| crystal | space group | case | experimental value | functional | remark | result |
|---|---|---|---|---|---|---|
| monoclinic InGa3N3As | Cm | under biaxial strain of +2% in the (010) plane | - | DFT-PBEsol | - | lowest zone-centre optic mode frequency (negative when imaginary) 72.33 1/cm |
| cristobalite-type aluminum phosphate | I-4 | - | AlPO4 (P3121): volume 12.86 Å³/atom (diffraction) | PET-MAD-S 1.6 (machine-learned potential) | - | V/N 15.5 Å^3/atom |
| tetragonal Zr2PdBi3 | P-4m2 | in the unit cell of Zr2PdSb3 | - | PET-MAD-S 1.6 (machine-learned potential) | without LO-TO splitting | top zone-centre optical mode 195 1/cm |
| hexagonal ZrWSe2Te2 | P-6m2 | - | - | rVV10 | - | lowest zone-centre optic mode frequency (negative when imaginary) 18.36 1/cm |
| tetragonal ZrTi2AgN | P4/mmm | - | - | DFT-PBEsol | - | E_form -0.87 eV per atom |
| ilmenite-type calcium stannate | - | under biaxial strain of -1% in the (0001) plane | unstrained CaSnO3 (R-3): volume 13.29 Å³/atom (diffraction) | PET-OMAD-S (machine-learned potential) | - | V/N 13.2 Å^3/atom |
| cubic Mn2CoIn | F-43m | - | - | DFT-r2SCAN | not the ground state; without LO-TO splitting | top zone-centre optical mode 248 1/cm |
| orthorhombic Sr2CdBi2 | Cmc2_1 | - | - | DFT-r2SCAN | - | V/N 35.7 Å^3/atom |
| tetragonal RhIr2Al3 | P4/mmm | - | - | rSCAN | doubtful: it includes the strain energy of another functional's geometry | E_form -1.05 eV per atom |
| trigonal Sr2CN2F2 | P-3m1 | -0.5% uniaxial strain parallel to [1-100] | - | HISS | - | calculated smallest valence-to-conduction band gap at the same k-point 5.591 eV; E_strained − E_unstrained 0.097 meV/atom; uniaxial stress (tension positive) -0.369 GPa |
| BaRh2O6 | P-31m | - | - | MACE-MPA-0 (machine-learned potential) | without LO-TO splitting | top zone-centre optical mode 578 1/cm |
| rhombohedral BaZrP2 | R-3m | - | - | vdW-DF-C09 | without LO-TO splitting | top zone-centre optical mode 316 1/cm |
| GaInNAs | Pmn21 | -1% biaxial strain in the (001) plane | - | DFT-r2SCAN | - | average DOS within approximately ±0.2 eV of the Fermi level 0.017 states/eV per atom; E_strained − E_unstrained 1.565 meV/atom; half-trace of the in-plane stress tensor (compression negative) -1.353 GPa |
| tetragonal Hf3Te2 | I4/mmm | - | - | vdW-DF2 | - | E_form -0.47 eV per atom |
| monoclinic Ac4N2Se3 | C2/m | in the unit cell of Ac4N2S3 | - | DFT-PBEsol | without LO-TO splitting | top zone-centre optical mode 537 1/cm |
| rhombohedral germanium diiodide (GeI2) | R-3m | - | - | r2SCAN+rVV10 | - | lowest zone-centre optic mode frequency (negative when imaginary) 58.68 1/cm |